1. sodium yttrium magnesium antimonide NaYMgSb2 in P3m1: r²SCAN+rVV10 static k value 20.5
2. Lu2GeTe4 in Fd-3m: r²SCAN+rVV10 static k value 18.8
3. A-type Y2O3 in P-3m1: HSE static k value 19.1; vs measured: Y2O3 (cubic, Ia-3): static permittivity = 15
4. LuOI (lutetium oxyiodide) in Pmmn: r²SCAN+D4 static k value 8.1
5. ScAgZnAsP in P3m1: GGA-PBE static k value 42.3
6. AgZn2InTe4 in I-42m: r²SCAN+rVV10 static k value 11.2
7. ZrF4 in P42/m: r²SCAN static k value 11.0
8. Hg2Ge2O5 in C2: HSE static k value 6.1
9. barium neodymium zinc oxide BaNd2ZnO5 in I4/mcm: r²SCAN static k value 24.3; vs measured: static permittivity = 22.6 (ceramic, at 8.9 GHz)
10. PbS (lead sulfide) in Pnma: r²SCAN+rVV10 static k value 48.6; vs measured: PbS (Fm-3m): static permittivity = 175 (Lyddane-Sachs-Teller relation with measured phonon frequencies)
11. ScTaO4 in I41md: r²SCAN static k value 39.1
12. K3BAs2 in C2/c: r²SCAN+rVV10 static k value 8.3
13. RbIO3 in R3m: HSE static k value 7.9
14. HgZn2S3 in Cmc21: r²SCAN+rVV10 static k value 11.0
15. antifluorite magnesium germanide: r²SCAN+rVV10 static k value 19.3; vs measured: static permittivity = 21.7
16. sodium titanium tungsten oxide Na2TiWO6 in R3: HSE static k value 14.9
17. cesium palladium arsenide Cs2PdAs2 in Cmcm: r²SCAN+rVV10 static k value 11.3
18. Na3Li3Sc2F12 garnet: r²SCAN static k value 6.5
19. K2CdSnS4 in I-4: r²SCAN static k value 11.0
20. PbI2 in Pnma: r²SCAN+rVV10 static k value 29.9; vs measured: PbI2 (P-3m1): static permittivity = 20.8 (at 0.5-1 MHz)
21. CsSbB2O6 in Pna2_1: r²SCAN static k value 6.9
22. Ba4Ti3GeO12 in R3m: r²SCAN static k value 84.7
23. uranium titanium vanadium oxide UTiV2O10 in C2/c: r²SCAN static k value 46.4
24. yttrium silver sulfide YAgS2 in R-3m: r²SCAN+rVV10 static k value 21.5
25. NaBBr4 in I4_1/a: r²SCAN+rVV10 static k value 6.6
26. La3In3SnTe7 in R3: r²SCAN+rVV10 static k value 26.1
27. half-Heusler ScPdSb: r²SCAN static k value 19.3
28. KAlF4 (potassium tetrafluoroaluminate) in Cmcm: r²SCAN static k value 4.9
29. perovskite praseodymium scandate: r²SCAN static k value 24.0; vs measured: PrScO3 (Pnma): static permittivity = 29 (film, along b, microwave microscopy)
30. lithium copper oxide Li3CuO2 in Ibam: r²SCAN static k value 9.3
31. LiMg2SbTe in P3m1: r²SCAN+rVV10 static k value 18.7
32. NaZn4As3 in R-3m: r²SCAN static k value 34.2